rock salt HfC [Fm$\bar{3}$m]
functional: PBE
unit-cell edge length a: 4.651 angstrom
crystal density: 12.57 g/cm³
mean nearest-neighbour distance: 2.326 angstrom
average bond length from C to its 6 closest atoms: 2.326 angstrom
observed: a = 4.648 Å (B1), density = 12.3 g/cm³ (rocksalt, 298 K)

Ba3LaAs2 [C2/m], Ag substituting for As, 1 in 10
functional: PBEsol
unit-cell edge length a: 6.842 angstrom
cell parameter along the b axis: 17.39 angstrom
c-axis length: 4.681 angstrom
⟨d$_{NN}$⟩ (dopant site, 9-fold coordination): 3.488 angstrom
lattice volume change on a per-atom basis: 1.220 %

Al$_2$GaInO$_6$ [R3]
functional: PBEsol
unit-cell edge length a: 5.022 angstrom
c-axis length: 13.34 angstrom

rock-salt HfN [Fm-3m]
functional: PBEsol
unit-cell edge length a: 4.490 angstrom
observed: a = 4.527 Å (powder X-ray diffraction)